crystal, symmetry, experiment, method, electronic dielectric permittivity εel (r2SCAN meta-GGA)
Zn4Te3S, P-43m, -, r2SCAN, 7.31
CsAuO₂, "Im3̄m, cubic", -, r2SCAN, 4.01
SnSe, "R3m, rhombohedral", "SnSe (Pnma): electronic permittivity = 16 (single crystal, along c, 295 K, far-infrared reflectance)", r2SCAN, 45.33
K₂Se₃, "Pnma, orthorhombic", -, r2SCAN, 5.17